Calculated properties

## zinc-blende BeS, biaxial ε∥ = -1%, (110) plane
PET-MAD-S 1.6 (machine-learned potential) results
lowest optical phonon at the zone centre (negative if imaginary): 574.8 cm⁻¹

## lead aluminum sulfide PbAl2S4 in #97
r2SCAN results
lowest optical phonon at the zone centre (negative if imaginary): -31.33 cm⁻¹

## TiSe2 in P63mc, +0.8% biaxial strain in the (0001) plane
HSE06+D3(BJ) results
lowest optical phonon at the zone centre (negative if imaginary): 30.28 cm⁻¹

## Mg-Cu-In compound MgCuIn in #216
PBEsol results
lowest optical phonon at the zone centre (negative if imaginary): 154.4 cm⁻¹
electron-phonon coupling constant λ: 0.287
electrons' mean free path at 300 K: 20.01 nm

## BaCaAlAu2 in I-4m2
PET-OMAD-S (machine-learned potential) results
lowest optical phonon at the zone centre (negative if imaginary): 42.79 cm⁻¹

## NiCo2SiGe in #187
PBEsol results
lowest optical phonon at the zone centre (negative if imaginary): 92.99 cm⁻¹
resistivity from phonons at 300 K (in the basal plane): 12.81 μΩ cm
resistivity from phonons at 300 K (along c): 24.10 μΩ cm
electron-phonon coupling constant λ: 0.211
electrons' mean free path at 300 K: 7.738 nm

## Li2BiSbTe4 in P2/m
SevenNet-0 (machine-learned potential) results
lowest optical phonon at the zone centre (negative if imaginary): 38.08 cm⁻¹

## Ge3N4 in P31c
PBEsol results
lowest optical phonon at the zone centre (negative if imaginary): 111.4 cm⁻¹
mean electronic relative permittivity: 5.191
long-wavelength refractive index (mean over directions): 2.278
birefringence (extraordinary less ordinary index): -0.011
experiment: Ge3N4 (Fd-3m): refractive index = 2.4 (Brillouin scattering combined with laser ultrasonics)

## scandium yttrium oxide ScYO3 in #11
PBEsol results
lowest optical phonon at the zone centre (negative if imaginary): 29.73 cm⁻¹
mean electronic relative permittivity: 4.279
long-wavelength refractive index (mean over directions): 2.068

## Zr-Cr-Ni-Ir compound Zr6Cr3NiIr2 in #65
PBEsol results
lowest optical phonon at the zone centre (negative if imaginary): 85.97 cm⁻¹

## strontium yttrium fluoride SrY2F8 in #12, uniaxially strained by -0.5% along [001]
PBEsol results
lowest optical phonon at the zone centre (negative if imaginary): -26.53 cm⁻¹
mean electronic relative permittivity: 2.572
long-wavelength refractive index (mean over directions): 1.604

## CsLaSSe in #160
PET-OMat-S (machine-learned potential) results
lowest optical phonon at the zone centre (negative if imaginary): 49.40 cm⁻¹
mean lattice thermal conductivity at 300 K: 1.852 W/(m K)
lattice thermal conductivity across the c axis at 300 K: 2.182 W/(m K)
lattice thermal conductivity along the c axis at 300 K: 1.192 W/(m K)
mean lattice thermal conductivity at 300 K with a single isotope of each element: 1.858 W/(m K)

## calcium cadmium tin oxide CaCdSn2O6 in #44, in the CaMgSn2O6 lattice
r²SCAN+D3(BJ) results
lowest optical phonon at the zone centre (negative if imaginary): 55.77 cm⁻¹
mean electronic relative permittivity: 4.083
long-wavelength refractive index (mean over directions): 2.021

## Cr2ZnB in P63/mmc
PBEsol results
lowest optical phonon at the zone centre (negative if imaginary): 93.27 cm⁻¹

## orthorhombic BaSi2, uniaxially strained by -2% along [010]
r2SCAN results
lowest optical phonon at the zone centre (negative if imaginary): 54.54 cm⁻¹

## Gd-Mn-Co compound Gd2MnCo2 in #71
MACE-MPA-0 (machine-learned potential) results
lowest optical phonon at the zone centre (negative if imaginary): 82.79 cm⁻¹

## cubic MnZrF6 in Fm-3m
PET-OMat-S (machine-learned potential) results
lowest optical phonon at the zone centre (negative if imaginary): 22.08 cm⁻¹

## V-Fe-Al-Pb compound VFe4AlPb2 in #166
r2SCAN results
lowest optical phonon at the zone centre (negative if imaginary): 90.89 cm⁻¹

## cadmium tin selenide CdSnSe2 in #123, in the CdHgSe2 lattice
r2SCAN results
lowest optical phonon at the zone centre (negative if imaginary): 46.41 cm⁻¹

## BaScHg2Al2 in P-3m1
HSE06 results
lowest optical phonon at the zone centre (negative if imaginary): 63.25 cm⁻¹

## Mg2STe in P3m1
r2SCAN results
lowest optical phonon at the zone centre (negative if imaginary): 66.55 cm⁻¹
mean lattice thermal conductivity at 300 K: 11.69 W/(m K)
lattice thermal conductivity across the c axis at 300 K: 12.92 W/(m K)
lattice thermal conductivity along the c axis at 300 K: 9.236 W/(m K)
mean lattice thermal conductivity at 300 K with a single isotope of each element: 12.36 W/(m K)

## calcium silicide Ca2Si3 in #71
MACE-MPA-0 (machine-learned potential) results
lowest optical phonon at the zone centre (negative if imaginary): 134.4 cm⁻¹

## Cu3Au-type TiIr3, biaxial ε∥ = -1%, (111) plane
PBEsol results
lowest optical phonon at the zone centre (negative if imaginary): 137.1 cm⁻¹

## Sc-Ta-Mo compound ScTaMo4 in #216
PBEsol results
lowest optical phonon at the zone centre (negative if imaginary): 134.5 cm⁻¹
electron-phonon coupling constant λ: 0.294
electrons' mean free path at 300 K: 10.17 nm